Ta2O5 (No. 12), +1.5% [001]/[010] shear strain | DFT (PBEsol) | median energy of the optical transitions: 7.035 eV | energy relative to the unstrained cell: 0.261 meV/atom | shear stress: 0.309 GPa
TiNi2Si6 (Immm), +1% biaxial strain in the (010) plane | MACE-MPA-0 (machine-learned potential) | energy relative to the unstrained cell: 1.084 meV/atom | mean in-plane stress, positive in tension: 1.226 GPa
LiUFe4Sb4 (No. 65) | TASK | magnetic moment: 1.32 μB per atom
SrCa3V2O8 (No. 38) | DFT (PBEsol) | volume: 12.0 Å³ per atom
Ni5GaP (P4/mmm) | PBEsol+DMFT | largest lasting moment of a d shell in the paramagnet: 0.050 μB | largest instantaneous moment of a d shell: 0.992 μB | mass enhancement of the quasiparticles: 1.331
Ba2IrCuO6 (No. 225) | MS0 | density of states within about 0.2 eV of the Fermi level: 1.298 states/eV per atom
ScMn2 (Fd-3m) | LDA (VWN) (remark: doubtful) | largest spin moment on one atom: 0.000 μB
La2Zr2S7 (No. 227) | DFT (PBEsol) | formation energy: -1.80 eV per atom
KCN (R3m), at 5 GPa | r2SCAN meta-GGA | electron effective mass: 0.79 electron masses
Li2SiO3 (No. 36) | HSE06 hybrid DFT | computed band gap: 7.18 eV
Cd2Be3S5 (No. 119) | MACE-MPA-0 (machine-learned potential) | lowest optical phonon at the zone centre (negative if imaginary): 47.20 cm⁻¹
Mn2Fe3AlS8 (No. 166) | PET-OMat-S (machine-learned potential) | lowest optical phonon at the zone centre (negative if imaginary): 106.0 cm⁻¹
Pt2FeCo (No. 44) | r2SCAN meta-GGA | density of states within about 0.2 eV of the Fermi level: 0.652 states/eV per atom | mean Fermi velocity: 4.102 10⁵ m/s | spin polarisation near the Fermi level: -55.93 % | largest spin moment on one atom: 3.174 μB
InCuPbS3 (No. 40) | r2SCAN meta-GGA | hole mass (harmonic mean over directions): 1.454 m_e
GeH3Cl (No. 36), at 2 GPa | r2SCAN+D3(BJ) (remark: doubtful) | hole mass (harmonic mean over directions): 1.101 m_e
BaZn2Si2O7 (Cmcm), +1.5% shear strain between [100] and [001] | r2SCAN meta-GGA | hole mass (harmonic mean over directions): 2.607 m_e | median energy of the optical transitions: 11.96 eV | energy relative to the unstrained cell: 0.507 meV/atom | shear stress: 0.788 GPa
Na3Mn2BiO6 (C2), +2.25% biaxial strain in the (001) plane | WC | largest spin moment on one atom: 3.495 μB
TiMo5Ge2 (No. 115), at 8 GPa | r2SCAN meta-GGA | density of states within about 0.2 eV of the Fermi level: 0.429 states/eV per atom
Tl5Sn3 (No. 123) | DFT (PBEsol) (remark: without LO-TO splitting) | highest zone-center phonon: 89 cm⁻¹
Pb3Hg2S4Se (No. 119) | HSE06 hybrid DFT | computed band gap: 1.30 eV
In4GaN2As3 (No. 8) | DFT (PBEsol) | formation energy: 0.00 eV per atom
HfSiO4 (No. 216) | HSE06 hybrid DFT | formation energy: -3.16 eV per atom; vs measured: HfSiO4 (I41/amd): formation enthalpy = -2050 kJ/mol (powder, 298 K, drop solution calorimetry)
PtAuNiGa (No. 129) | DFT (PBEsol) | lattice constant a: 3.934 Å | lattice constant c: 7.283 Å | density: 15.34 g/cm³ | mean distance to the nearest neighbour: 2.646 Å
V2Sn3S3Se7 (No. 156) | rev-vdW-DF2 | formation energy: -0.47 eV per atom
CO2 (No. 136), at 1 GPa | rev-vdW-DF2 | lowest optical phonon at the zone centre (negative if imaginary): 111.4 cm⁻¹
Sr2Cr2O5 (No. 47), ferromagnetic (001) sheets with alternating magnetization | DFT (PBEsol) | volume: 12.2 Å³ per atom
CuN3 (I41/amd), at 8 GPa | HSE06 hybrid DFT | computed band gap: 1.93 eV; vs measured: CuN3 (I41/a) at ambient pressure: band gap = 4.17 eV
AgCuIn2S4 (No. 121) | r2SCAN meta-GGA | onset of strong absorption (10 per μm): 1.960 eV | reflectance at 589 nm: 24.37 % | refractive index at 589 nm: 2.803 | extinction coefficient at 589 nm: 0.601 | refractive index at 193 nm: 2.319 | extinction coefficient at 193 nm: 1.659
Sc4PdPt2Ga (No. 166), uniaxially strained by +0.75% along [0001] | HISS | density of states within about 0.2 eV of the Fermi level: 0.455 states/eV per atom
Fe2Co7Pt3 (No. 8) | mBEEF | density of states within about 0.4 eV of the Fermi level: 0.758 states/eV per atom | spin polarisation near the Fermi level: -59.51 % | largest spin moment on one atom: 3.026 μB
Ta3WC4 (Pm-3m) | optB88-vdW | formation energy: -0.52 eV per atom
Au3Pd4 (No. 139) | HSE06 hybrid DFT | computed band gap: 0.00 eV